Q: What does rev-vdW-DF2 give for PtCoSTe in R3m, No. 160?
A: The electronic DOS in a window of about ±0.2 eV centered on the Fermi energy is 0.857 states/eV per atom and the average electron speed at the Fermi level is 3.497 10⁵ m/s.

Task: estimate the PET-OMat-S (machine-learned potential) result for ZrTa3C4 in Pmmm, No. 47.
Answer: lowest zone-center optical phonon frequency (negative if imaginary) 80.74 cm^-1

Task: estimate the PBE+D3(BJ) result for WMo3S7Se in P3m1, No. 156.
Answer: V/N 17.6 Å³ per atom

Q: What does GGA-PBE give for InAuSb2 in P3m1, No. 156?
A: The E_f is 0.17 eV/atom.

Q: What does r²SCAN give for RuVCN in P3m1, No. 156?
A: The mass per unit volume is 7.943 g/cm^3, the nearest-neighbor distance averaged over all atoms is 2.048 Å, the lattice parameter a is 2.822 Å, the cell length c is 10.79 Å and the average distance from the V site to its 6 nearest neighbors is 2.070 Å.

In the lab, BaTiO3 (Amm2) shows a volume of 12.85 Å³/atom (diffraction).
Task: estimate the PET-OMat-S+D3(BJ) (machine-learned potential) result for orthorhombic perovskite BaTiO3.
Answer: V/N 13.1 Å³ per atom

Task: estimate the GGA-PBE result for MgMnF4 in Cmmm.
Answer: lattice parameter a 6.848 Å, length of lattice vector b 6.869 Å, cell length c 3.205 Å, mass per unit volume 3.420 g/cm^3, nearest-neighbor distance averaged over all atoms 2.045 Å and minimum first-shell distance around Mg 2.008 Å

Task: estimate the GGA-PBE result for HfZr3O8 in I-42m, No. 121 (remark: doubtful: it includes the strain energy of another functional's geometry).
Answer: energy per atom referenced to the P-4m2 atomic arrangement -0.155 meV/atom